{"formula": "defect chalcopyrite cadmium thiogallate", "case": "under 3 GPa", "xc": "PET-OMAD-S (machine-learned potential)", "Voigt–Reuss–Hill shear modulus [GPa]": 23.66, "Young's modulus E in the Hill approximation [GPa]": 61.71, "elastic stiffness coefficient c11 [GPa]": 71.42, "elastic stiffness coefficient c12 [GPa]": 36.19, "elastic stiffness coefficient c13 [GPa]": 46.83, "elastic stiffness coefficient c33 [GPa]": 71.06}
{"formula": "hexagonal tungsten carbide", "sg": "P6̄m2, no. 187", "expt.": "shear modulus = 304 GPa (polycrystal, ultrasonic velocities to 14 GPa), Young's modulus = 717 GPa, C11 = 720 GPa (single crystal, ultrasonic pulse-echo), C12 = 254 GPa (single crystal), C13 = 267 GPa (single crystal), C33 = 972 GPa (single crystal, ultrasonic pulse-echo)", "xc": "PET-OMAD-S (machine-learned potential)", "Voigt–Reuss–Hill shear modulus [GPa]": 256.7, "Young's modulus E in the Hill approximation [GPa]": 625.2, "elastic stiffness coefficient c11 [GPa]": 652.2, "elastic stiffness coefficient c12 [GPa]": 190.7, "elastic stiffness coefficient c13 [GPa]": 203.7, "elastic stiffness coefficient c33 [GPa]": 844.9}
{"formula": "Ag", "sg": "Fm-3m", "expt.": "shear modulus = 28 GPa (approximate), Young's modulus = 75 GPa (annealed), C11 = 124 GPa (A1, single crystal, 298 K, adiabatic), C12 = 93 GPa (single crystal, 300 K), C44 = 46.12 GPa (fcc, single crystal, 300 K), Poisson's ratio = 0.38 (fcc)", "xc": "PET-OMAD-S (machine-learned potential)", "Voigt–Reuss–Hill shear modulus [GPa]": 40.62, "Young's modulus E in the Hill approximation [GPa]": 108.8, "elastic stiffness coefficient c11 [GPa]": 148.2, "elastic stiffness coefficient c12 [GPa]": 94.60, "elastic stiffness coefficient c44 [GPa]": 53.71, "Poisson's ratio ν_H in the Hill approximation": 0.339}
{"formula": "HgCd₂SeTe₂", "sg": "I4̄m2, no. 119", "xc": "Stillinger-Weber (force field)", "Voigt–Reuss–Hill shear modulus [GPa]": 20.48, "Young's modulus E in the Hill approximation [GPa]": 53.46, "elastic stiffness coefficient c11 [GPa]": 74.75, "elastic stiffness coefficient c12 [GPa]": 26.81, "elastic stiffness coefficient c13 [GPa]": 35.31, "elastic stiffness coefficient c33 [GPa]": 67.69}
{"formula": "AlInN₂", "sg": "I4̄2d, no. 122", "xc": "PET-OMAD-S (machine-learned potential)", "Voigt–Reuss–Hill shear modulus [GPa]": 73.84, "Young's modulus E in the Hill approximation [GPa]": 192.4, "elastic stiffness coefficient c11 [GPa]": 221.9, "elastic stiffness coefficient c12 [GPa]": 136.6, "elastic stiffness coefficient c13 [GPa]": 133.1, "elastic stiffness coefficient c33 [GPa]": 213.4}
{"formula": "AlSrSiH", "sg": "P3m1, no. 156", "xc": "PET-OMAD-S (machine-learned potential)", "Voigt–Reuss–Hill shear modulus [GPa]": 40.44, "Young's modulus E in the Hill approximation [GPa]": 96.38, "elastic stiffness coefficient c11 [GPa]": 137.4, "elastic stiffness coefficient c12 [GPa]": 41.22, "elastic stiffness coefficient c13 [GPa]": 24.47, "elastic stiffness coefficient c33 [GPa]": 59.15}
{"formula": "rock-salt barium oxide", "expt.": "shear modulus = 35.37 GPa (rock salt, 298 K, adiabatic, Hill average of single-crystal constants, ultrasonic pulse), C11 = 125.7 GPa (single crystal, 293 K, ultrasonic), C12 = 48.1 GPa (single crystal, 293 K, ultrasonic), C44 = 35.5 GPa (single crystal, 293 K, ultrasonic), Poisson's ratio = 0.282 (rock salt, 280 K, adiabatic, Hill average of single-crystal constants, ultrasonic pulse)", "xc": "PET-OMAD-S (machine-learned potential)", "Voigt–Reuss–Hill shear modulus [GPa]": 38.11, "Young's modulus E in the Hill approximation [GPa]": 97.31, "elastic stiffness coefficient c11 [GPa]": 132.6, "elastic stiffness coefficient c12 [GPa]": 42.67, "elastic stiffness coefficient c44 [GPa]": 34.13, "Poisson's ratio ν_H in the Hill approximation": 0.277}
{"formula": "ScGa2AlN4", "sg": "Cmmm", "xc": "DFT-LDA", "Voigt–Reuss–Hill shear modulus [GPa]": 160.7, "Young's modulus E in the Hill approximation [GPa]": 395.8, "Poisson's ratio ν_H in the Hill approximation": 0.232, "polycrystalline longitudinal sound velocity [km/s]": 8.802, "v_t (polycrystal) [km/s]": 5.201}
{"formula": "cubic boron arsenide", "sg": "F4̄3m, no. 216", "expt.": "shear modulus = 128 GPa (cubic), Young's modulus = 388 GPa (cubic, single crystal), C11 = 285 GPa (zinc blende, single crystal, surface acoustic waves and picosecond ultrasonics), C12 = 79.5 GPa (cubic, single crystal, 298 K), C44 = 149 GPa (zinc blende, single crystal, 300 K, picosecond ultrasonics with literature bulk modulus)", "xc": "DFT (PBEsol)", "Voigt–Reuss–Hill shear modulus [GPa]": 128.0, "Young's modulus E in the Hill approximation [GPa]": 294.6, "elastic stiffness coefficient c11 [GPa]": 277.0, "elastic stiffness coefficient c12 [GPa]": 72.86, "elastic stiffness coefficient c44 [GPa]": 148.8}
{"formula": "CrW", "sg": "Pm-3m", "xc": "PET-OMAD-S (machine-learned potential)", "Voigt–Reuss–Hill shear modulus [GPa]": 110.9, "Young's modulus E in the Hill approximation [GPa]": 293.1, "maximum zone-centre phonon frequency ω_max of the modelled cell [1/cm]": 296.4, "enthalpy of mixing ΔH_mix with respect to pure Im3̄m chromium and Im3̄m tungsten [meV per atom]": 36.97, "Poisson's ratio ν_H in the Hill approximation": 0.322, "polycrystalline longitudinal sound velocity [km/s]": 5.382}
{"formula": "zinc-blende ZnS", "case": "ε_biax = -1% in the (001) plane", "expt.": "unstrained ZnS (F-43m): Young's modulus = 74 GPa (polycrystal, standard CVD), longitudinal speed of sound = 5.4 km/s (from the elastic moduli and density); unstrained ZnS (cubic, F-43m): shear modulus = 31.5 GPa; unstrained ZnS (zincblende, F-43m): Poisson's ratio = 0.318 (polycrystal, CVD multispectral grade)", "xc": "DFT (PBEsol)", "Voigt–Reuss–Hill shear modulus [GPa]": 34.42, "Young's modulus E in the Hill approximation [GPa]": 90.71, "strain energy E_s [meV per atom]": 1.491, "Poisson's ratio ν_H in the Hill approximation": 0.318, "polycrystalline longitudinal sound velocity [km/s]": 5.502}
{"formula": "wurtzite gallium nitride", "sg": "P6₃mc, no. 186", "case": "ε_biax = -1.5% in the (0001) plane", "expt.": "unstrained GaN (P63mc): shear modulus = 123 GPa (isotropic average of measured elastic constants), Young's modulus = 295 GPa (nanoindentation), C12 = 145 GPa (298 K); unstrained GaN (wurtzite, P63mc): C11 = 359.4 GPa (single crystal, 303 K, resonant ultrasound spectroscopy with laser-Doppler interferometry), C13 = 106 GPa", "xc": "DFT (PBEsol)", "Voigt–Reuss–Hill shear modulus [GPa]": 107.7, "Young's modulus E in the Hill approximation [GPa]": 275.7, "elastic stiffness coefficient c11 [GPa]": 369.9, "elastic stiffness coefficient c12 [GPa]": 152.6, "elastic stiffness coefficient c13 [GPa]": 104.5}
{"formula": "cobalt antimony sulfide", "sg": "P2₁3, no. 198", "xc": "DFT (PBEsol)", "Voigt–Reuss–Hill shear modulus [GPa]": 92.90, "Young's modulus E in the Hill approximation [GPa]": 226.9, "elastic stiffness coefficient c11 [GPa]": 290.3, "elastic stiffness coefficient c12 [GPa]": 58.20, "elastic stiffness coefficient c44 [GPa]": 80.02}
{"formula": "chalcopyrite CuGaSe2", "sg": "I-42d", "xc": "PET-OMAD-S (machine-learned potential)", "Voigt–Reuss–Hill shear modulus [GPa]": 27.46, "Young's modulus E in the Hill approximation [GPa]": 72.47, "elastic stiffness coefficient c11 [GPa]": 88.80, "elastic stiffness coefficient c12 [GPa]": 56.16, "elastic stiffness coefficient c13 [GPa]": 55.91, "elastic stiffness coefficient c33 [GPa]": 88.37}
{"formula": "CuRu₃", "sg": "P6̄m2, no. 187", "xc": "PET-OMAD-S (machine-learned potential)", "Voigt–Reuss–Hill shear modulus [GPa]": 128.1, "Young's modulus E in the Hill approximation [GPa]": 329.6, "elastic stiffness coefficient c11 [GPa]": 466.1, "elastic stiffness coefficient c12 [GPa]": 168.8, "elastic stiffness coefficient c13 [GPa]": 154.1, "elastic stiffness coefficient c33 [GPa]": 431.2}
{"formula": "diamond-cubic germanium", "sg": "Fd3̄m, no. 227", "case": "under 3 GPa", "expt.": "Ge (Fd-3m) at ambient pressure: shear modulus = 54.6 GPa, C44 = 67 GPa (single crystal, 293 K, ultrasonic); Ge (diamond, Fd-3m) at ambient pressure: Young's modulus = 136 GPa (isotropic polycrystal average), C11 = 129 GPa, C12 = 48.26 GPa (single crystal, 298 K, adiabatic)", "xc": "DFT (PBEsol)", "Voigt–Reuss–Hill shear modulus [GPa]": 51.10, "Young's modulus E in the Hill approximation [GPa]": 126.8, "elastic stiffness coefficient c11 [GPa]": 130.5, "elastic stiffness coefficient c12 [GPa]": 57.15, "elastic stiffness coefficient c44 [GPa]": 63.80}